Simulation summary

[HSE] Rb2MoF4Br2 (No. 139): theoretical band-gap energy = 2.54 eV
[r²SCAN] VCrB2 (No. 38): longest V–neighbour distance in the first coordination sphere = 2.274 Å
[HSE] LaSi3 (No. 59): lowest ω_opt(Γ) (< 0 if imaginary) = 72.31 cm-1
[AM05] Ni9InSb2 (No. 164) (remark: doubtful: it includes the strain energy of another functional's geometry): enthalpy of mixing ΔH_mix from the Pm-3m end members Ni3In and Ni3Sb = -34.96 meV/atom
[HSE] ScInPbI6 (No. 149): theoretical band-gap energy = 2.98 eV
[MACE-MPA-0 (machine-learned potential)] D022 VPd3, -2% biaxial strain in the (001) plane: cell volume per atom = 14.6 Å³ per atom [experiment: unstrained VPd3 (I4/mmm): volume = 14.34 Å³/atom (diffraction)]
[vdW-DF-cx] CaMgY4O8 (No. 38) (remark: doubtful: it includes the strain energy of another functional's geometry): enthalpy of mixing ΔH_mix from the Cmcm end members CaY2O4 and MgY2O4 = 2.443 meV/atom
[PET-OMat-S (machine-learned potential)] wurtzite SiGe (No. 186), +2.4% biaxial strain in the (0001) plane: cell volume per atom = 22.9 Å³ per atom